First-principles data

Formula, Space group, Case, Theory, Remark, Result, observed
orthorhombic Mn₂Fe₅Ni, "Imm2, no. 44", -, PBEsol, -, magnetization M 0.36 μ_B/atom, -
orthorhombic Zn₅Ir₆Al, "Immm, no. 71", -, PET-OMat-S (machine-learned potential), -, "G_H 86.45 GPa; Hill-averaged Young's modulus 227.5 GPa; polycrystalline Poisson's ratio ν (Hill average) 0.316; speed of sound (longitudinal, polycrystalline) 4.634 km s⁻¹; transverse sound velocity v_t of the polycrystalline aggregate 2.404 km s⁻¹; θ_D from elastic constants 332.8 K", -
tetragonal La₂BiAs, "P4/mmm, no. 123", under 1.5 GPa, PBEsol, -, volume 31.2 A^3/atom, -
beta-cristobalite silicon(IV) oxide, "I-42d, no. 122", +2.4% equibiaxial strain in (100), r²SCAN, -, average electron effective mass 0.57 m0, "SiO2 (amorphous): electron mass 0.5 m_e (film, tunnelling effective mass, thermally grown thin oxide, Fowler-Nordheim tunnelling)"
L12 Fe3Pt, Pm-3m, +4.5% uniaxial strain along [110], LDA, -, mean Fermi velocity ⟨v_F⟩ 2.928 10⁵ m/s; spin polarisation near the Fermi level -51.94 %; maximum local spin moment 2.722 μB, unstrained Fe3Pt (Pm-3m): ordered moment 2.7 μB (for Fe)
trigonal CsGeO₆Cl, "P312, no. 149", -, HSE06, -, calculated smallest direct gap 4.397 eV, -
orthorhombic CrMnSb₂O₈, "Cmmm, no. 65", applied [010]–[100] shear of +0.75%, r²SCAN, -, maximum local spin moment 3.708 μB; energy relative to the unstrained structure 0.073 meV per atom; τ 0.286 GPa, -
Ta5Al, C2/m, at 3 GPa, HISS, -, N(E) within ~0.2 eV of E_F 0.483 states/eV per atom, -
monoclinic C₈H₈BrNO₂, "P2₁, no. 4", -, r2SCAN+D3(BJ), -, volume 10.3 A^3/atom, "volume 10.97 Å³/atom (296 K, diffraction)"
orthorhombic Mg₄La₄BiAs₃O₂, "Amm2, no. 38", -, MACE-MPA-0 (machine-learned potential), without LO-TO splitting, maximum zone-center phonon frequency (no LO-TO splitting) 322 cm⁻¹, -
orthorhombic V₂Ni₅Pd₅, "Pmmm, no. 47", in the Nb₂Ni₅Pd₅ lattice, LDA, -, N(E) within ~0.4 eV of E_F 1.239 states/eV per atom; spin polarisation near the Fermi level 3.61 %; maximum local spin moment 0.204 μB, -
monoclinic TaTiVZrS₈, "P2/m, no. 10", -, r2SCAN+D3(BJ), -, magnetization M 0.16 μ_B/atom, -
rhombohedral Zr₂GaB, "R-3m, no. 166", -, HSE06, doubtful: it includes the strain energy of another functional's geometry, heat of formation -0.55 eV per atom, -
tetragonal IrAlO₄, "I4₁md, no. 109", -, MACE-MPA-0 (machine-learned potential), -, volume 10.1 A^3/atom, -
YLi2Sn2, P4/nmm, -, PET-OMat-S (machine-learned potential), -, bulk elastic modulus 43 GPa, -
hexagonal Ti₄Al₃, "P6/mmm, no. 191", -, LDA, doubtful: it includes the strain energy of another functional's geometry, heat of formation -0.36 eV per atom, -
monoclinic KAgHgS₂, "C2/m, no. 12", +1.5% equibiaxial strain in (010), PBEsol, -, volume 26.9 A^3/atom, -
Nb3Co, P4/mmm, -, r²SCAN, -, volume 16.2 A^3/atom, -
inverse Heusler Mn₂CoAl, -, -, HSEsol, doubtful, maximum local spin moment 3.689 μB, -
monoclinic C₂₄H₁₆N₂, "P2₁/c, no. 14", -, SevenNet-l3i5+D3(BJ) (machine-learned potential), -, heat of formation -0.02 eV per atom, -
tetragonal CoPt₂Ni₃Si₆, "P4mm, no. 99", under uniaxial strain of +0.5% in the [110] direction, LAK, -, calculated band-gap energy 0.00 eV, -
LaAg4Al2, I4/mmm, on the lattice of LaPd4Al2, BEEF-vdW, -, N(E) within ~0.2 eV of E_F 0.417 states/eV per atom, -
orthorhombic ZrTa₄, "Fmmm, no. 69", -, PBEsol, -, N(E) within ~0.2 eV of E_F 1.438 states/eV per atom, -
monoclinic Rh₄NiAgAl₆, "C2/m, no. 12", -, MACE-MPA-0 (machine-learned potential), -, heat of formation -0.83 eV per atom, -